First-principles data

Within SCAN, TiP-type zirconium monoarsenide (space group #194) is found to have a cell volume per atom of 20 Å^3/atom. As measured, ZrAs (P63/mmc) has a volume of 20.16 Å³/atom (diffraction). Within GGA-PBEsol, Fe5W3 (space group #155) is found to have a cell volume per atom of 12 Å^3/atom. Within rVV10, Ca3Tl3SeS2Cl3 (space group #8) (+1% strain applied along the [100] axis) is found to have a cell volume per atom of 29 Å^3/atom. SrZn3Si (space group #107) was studied in HSE06, where its cell volume per atom equals 20 Å^3/atom. Within HISS, ZrNiCuSi2 (space group #119) (-2.4% strain applied along the [100] axis) is found to have a cell volume per atom of 14 Å^3/atom. Within r2SCAN-L, MgZn2O3 (space group #139) ((001)-plane biaxial strain: +1.5%) is found to have a cell volume per atom of 10 Å^3/atom. Within HSEsol, GaAl5NAs5 (space group #156) is found to have a cell volume per atom of 20 Å^3/atom. Within GGA-PBEsol, VWCN (space group #156) (+1.6% strain applied along the [11-20] axis) is found to have a cell volume per atom of 10 Å^3/atom. Within r2SCAN+rVV10, TiCu2Sn (space group #123) is found to have a cell volume per atom of 15 Å^3/atom. Ge2Sn5C (space group #25) was studied in LDA, where its cell volume per atom equals 25 Å^3/atom. Within LDA, AlYGaSn (space group Pmmm) is found to have a cell volume per atom of 20 Å^3/atom. Within GGA-PBEsol, Pt3Mg (space group #221) is found to have a cell volume per atom of 15 Å^3/atom. Experimentally, Pt3Mg (P4/mmm) has a volume of 14.00 Å³/atom (diffraction). Within GGA-PBEsol, SiGeS2Se2 (space group #1) is found to have a cell volume per atom of 24 Å^3/atom. Hf3TaCN3 (space group #156) was studied in r²SCAN, where its cell volume per atom equals 12 Å^3/atom. Within LDA, ZrNi2Si2 (space group #139) is found to have a cell volume per atom of 13 Å^3/atom. In the lab, it shows a volume of 13.61 Å³/atom (diffraction). ordered MgS0.5Te0.5 (space group #122) (at a pressure of 2 GPa) was studied in GGA-PBEsol, where its cell volume per atom equals 26 Å^3/atom.